At the GGA-PBEsol level, UCdO4 in Cmmm, #65 shows a unit cell dimension a of 6.864 Å, a cell parameter along the b axis of 7.052 Å and a c-axis lattice parameter of 3.500 Å. As measured, it has a = 6.849, b = 7.023, c = 3.514 Å (diffraction, on the paper's own axes).

At the GGA-PBEsol level, NaLiPbGeCl6 in R3, #146 shows a V/N of 25.3 Å³ per atom.

According to HSE06, Zn2HgS3 in Cmc21, #36 has a computed electronic band gap of 2.17 eV.

At the GGA-PBEsol level, a (100)-oriented CuIn2PSe2 surface in I-4m2, #119 (8.2 Å thick film) shows a computed electronic band gap of 0.29 eV.